Computed values

With DFT (r2SCAN), we obtain for CdPbS2 (P-4m2) a calculated smallest direct gap of 1.652 eV.

Calculations on rhombohedral CdMgSn2O6 (cadmium magnesium tin oxide) (R3) (+1.2% isotropic strain within the (11-20) plane) with MACE-MPA-0 (machine-learned potential) yield an energy relative to the unstrained structure of 2.398 meV per atom and a mean biaxial stress (tension positive) of 2.514 GPa.

Calculations on GeSi2N4 (Pm) with HSE06+D3(BJ) yield a calculated smallest direct gap of 5.504 eV.

With PBEsol0, we obtain for cubic Sr2ZrTiO6 (strontium zirconium titanium oxide) (Fm-3m) a calculated energy gap of 4.70 eV.

Calculations on monoclinic Y2TaNbO8 (yttrium tantalum niobium oxide) (C2) (+1% isotropic strain within the (001) plane) with DFT (PBEsol) yield a calculated smallest direct gap of 3.896 eV.

Calculations on Zr3TiN4 (R-3m) with LAK yield a density of states N(E) averaged over approximately EF ± 0.2 eV of 0.320 states/eV per atom.

With DFT (PBE), we obtain for beta-MoSi2 (P6222) an E_f of -0.47 eV atom⁻¹. In experiments on MoSi2 (I4/mmm), the formation enthalpy is -132 kJ/mol (298 K, Knudsen effusion).

Calculations on tetragonal Pb4MoWCr2O12 (I4/mmm) with DFT (LDA) (remark: not the ground state) yield a volume of 11.8 Å3/atom.

With DFT (PBEsol), we obtain for tetragonal ScSbO4 (I4_1/amd) an E_f of -2.17 eV atom⁻¹.

Calculations on orthorhombic InNiAu2Sn2 intermetallic (Immm) with DFT (PBEsol) yield a calculated energy gap of 0.00 eV.

With PBE+U, we obtain for orthorhombic Cr2Te2O9 (Fdd2) a cell parameter a of 6.845 Å, a b-axis length of 28.59 Å and a c-axis lattice parameter of 7.256 Å.

Calculations on hexagonal WSSe (P-6m2) with HSE06@PBE yield a calculated energy gap of 1.30 eV. Experiment gives WSSe (P3m1) an optical gap of 1.9 eV (film, 1 layer, 0 K, photoluminescence).

Calculations on tetragonal HfW intermetallic (P4/mmm) with DFT (PBEsol) yield a density of states N(E) averaged over approximately EF ± 0.2 eV of 1.002 states/eV per atom and an average vF of 4.823 10⁵ m/s.

Calculations on GaAlN2 (R3m) (+0.75% uniaxial strain along [11-20]) with DFT (PBEsol) yield a cell parameter a of 3.138 Å, a c-axis lattice parameter of 15.35 Å, a density of 4.723 g cm⁻³, an average distance from each atom to its closest neighbor of 1.906 Å, a shortest Ga–neighbor distance in the first coordination shell of 1.936 Å and a first-shell Ga bond distance (max.) of 1.957 Å.

Calculations on trigonal ScInAlN3 (scandium indium aluminum nitride) (P3m1) (ε = +1.5% along [11-20], all other strain components zero) with DFT (r2SCAN) yield an average distance from each atom to its closest neighbor of 2.178 Å, a shortest Sc–neighbor distance in the first coordination shell of 2.212 Å and a first-shell Sc bond distance (max.) of 2.246 Å.

Calculations on wurtzite cadmium(II) selenide with DFT (PBEsol) yield a me* of 0.05 m₀. Experimentally, it has an electron mass of 0.13 m_e (at Γ).

With PET-OMat-S (machine-learned potential), we obtain for cubic Cr3ZnN (chromium zinc nitride) (Pm-3m) an E_f of -0.18 eV atom⁻¹.

Calculations on trigonal GeSi3C4 (P3m1) (using the PbSi3C4 cell parameters) with GFN1-xTB (tight binding) yield a lowest optical-branch frequency at the BZ center (negative for an imaginary mode) of 132.2 cm^-1.

Calculations on hexagonal MnFe3 intermetallic (P-6m2) with DFT (PBEsol) (remark: doubtful) yield an energy per atom referenced to the Cmmm structure of -64.37 meV per atom.

Calculations on orthorhombic Zr3Sn3N8 (zirconium tin nitride) (Imm2) with HSE03 yield a calculated smallest direct gap of 1.770 eV.

With PET-MAD-S 1.6 (machine-learned potential), we obtain for monoclinic CdSbS2Br (C2/m) ([100] axis strained uniaxially by +3%) an energy relative to the unstrained structure of 2.667 meV per atom and a longitudinal stress in uniaxial tension (+) or compression (−) of 1.104 GPa.

With DFT (LDA), we obtain for FeAlO3 (R32) a net magnetic moment μ of 0.00 μ_B/atom. In experiments on FeAlO3 (orthorhombic, Pna21), the saturation moment per atom is 0.08 μB (powder, approximate, spontaneous magnetization per Fe).

With PET-OMat-S (machine-learned potential), we obtain for trigonal Co7Pd3 intermetallic (P3m1) ([1-100] axis strained uniaxially by +1%) an energy relative to the unstrained structure of 0.859 meV per atom and a longitudinal stress in uniaxial tension (+) or compression (−) of 2.208 GPa.

With DFT (PBE), we obtain for rhombohedral SnPb3Si (tin lead silicide) (R3m) a volume of 36.8 Å3/atom.

Calculations on TiGe3O8 (Immm) with DFT (PBEsol) yield a reciprocal of the direction-averaged inverse hole effective mass of 1.453 m₀.

Calculations on rhombohedral In7P6As (R3m) with DFT (PBEsol) (remark: doubtful: the gap is so narrow that the bands may be inverted) yield a reciprocal of the direction-averaged inverse hole effective mass of 0.095 m₀.

Calculations on rhombohedral TiVO3 (titanium vanadium oxide) (R-3) (+2% biaxial (0001) strain at constant perpendicular cell length) with DFT (PBE) (remark: not the ground state) yield a net magnetic moment μ of 0.30 μ_B/atom.

With DFT (LDA), we obtain for Mg2CdZnO4 (P4/mmm) (+1.5% biaxial strain in the (001) plane) a lowest optical-branch frequency at the BZ center (negative for an imaginary mode) of 104.1 cm^-1.

Calculations on hexagonal dilithium peroxide with PET-OMat-S (machine-learned potential) yield a volume of 8.3 Å3/atom. When it is measured, the volume is 8.47 Å³/atom (diffraction).

Calculations on GeSi (Fm-3m) with GFN1-xTB (tight binding) yield a longitudinal wave velocity of the polycrystalline aggregate of 6.025 km s⁻¹, a shear sound speed (polycrystalline) of 3.044 km s⁻¹ and a θD from elastic constants of 384.9 K.

With MS2, we obtain for rhombohedral LuPb2TaO6 (lutetium lead tantalum oxide) (R3) a reciprocal of the direction-averaged inverse hole effective mass of 1.042 m₀.

With DFT (PBE), we obtain for monoclinic Ti2PtPdSi4 (titanium platinum palladium silicide) (Pm) (-3.6% biaxial (100) strain at constant perpendicular cell length) a density of states N(E) averaged over approximately EF ± 0.2 eV of 0.348 states/eV per atom, an energy relative to the unstrained structure of 50.39 meV per atom and a mean biaxial stress (tension positive) of -14.90 GPa.